DFT results

## Ag3TaSe2Te2 [Cmm2]
PET-MAD-S 1.6 (machine-learned potential) results
remark: without LO-TO splitting
highest phonon wavenumber at q = 0 (without LO–TO splitting): 252 cm-1

## Ti2RuNiAl2 [P-6m2]
PET-OMat-S (machine-learned potential) results
remark: without LO-TO splitting
highest phonon wavenumber at q = 0 (without LO–TO splitting): 360 cm-1

## Mg2GeSe4 [Fd-3m], at 4.5 GPa
GGA-PBEsol results
remark: without LO-TO splitting
highest phonon wavenumber at q = 0 (without LO–TO splitting): 339 cm-1

## HfTa3Si2 [Fmm2]
PET-OMat-S (machine-learned potential) results
remark: without LO-TO splitting
highest phonon wavenumber at q = 0 (without LO–TO splitting): 398 cm-1

## InTeS [Cmcm], at 4.5 GPa
GGA-PBEsol results
remark: doubtful: the k-mesh, or the interpolation on it, may be too coarse; without LO-TO splitting
highest phonon wavenumber at q = 0 (without LO–TO splitting): 263 cm-1

## CdNbPt2 [P4/mmm]
r²SCAN results
remark: without LO-TO splitting
highest phonon wavenumber at q = 0 (without LO–TO splitting): 226 cm-1

## Ga4CN2O [I-42m], on the lattice of Al4CN2O
r2SCAN+D4 results
remark: without LO-TO splitting
highest phonon wavenumber at q = 0 (without LO–TO splitting): 866 cm-1

## ZrPd5 [Cmmm]
MACE-MPA-0 (machine-learned potential) results
remark: without LO-TO splitting
highest phonon wavenumber at q = 0 (without LO–TO splitting): 185 cm-1

## MnNi2Zn4 [R-3m]
r²SCAN results
remark: without LO-TO splitting
highest phonon wavenumber at q = 0 (without LO–TO splitting): 257 cm-1

## La6Al2O [Fm-3m]
GGA-PBEsol results
remark: without LO-TO splitting
highest phonon wavenumber at q = 0 (without LO–TO splitting): 277 cm-1

## K2CaMgAs2 [P-4m2]
PET-OMat-S (machine-learned potential) results
remark: without LO-TO splitting
highest phonon wavenumber at q = 0 (without LO–TO splitting): 243 cm-1

## LuRhAu2 [P4/mmm], on the lattice of ScRhAu2
HSE results
remark: without LO-TO splitting
highest phonon wavenumber at q = 0 (without LO–TO splitting): 185 cm-1

## MgHf2Sn [P4/mmm]
GGA-PBEsol results
remark: without LO-TO splitting
highest phonon wavenumber at q = 0 (without LO–TO splitting): 268 cm-1

## TaNb4 [R-3m]
MACE-MPA-0 (machine-learned potential) results
remark: doubtful: it relaxed to a cell whose proportions differ from the given one's by over 8%; without LO-TO splitting
highest phonon wavenumber at q = 0 (without LO–TO splitting): 203 cm-1

## strontium monoaluminate [Pnma], on the lattice of CaAl2O4
r²SCAN results
remark: without LO-TO splitting
highest phonon wavenumber at q = 0 (without LO–TO splitting): 823 cm-1

## rock-salt indium(III) arsenide
HISS results
remark: without LO-TO splitting
highest phonon wavenumber at q = 0 (without LO–TO splitting): 107 cm-1
experimental value: InAs (F-43m): highest zone-centre phonon 221.8 cm⁻¹ (polycrystal, 295 K, micro-Raman)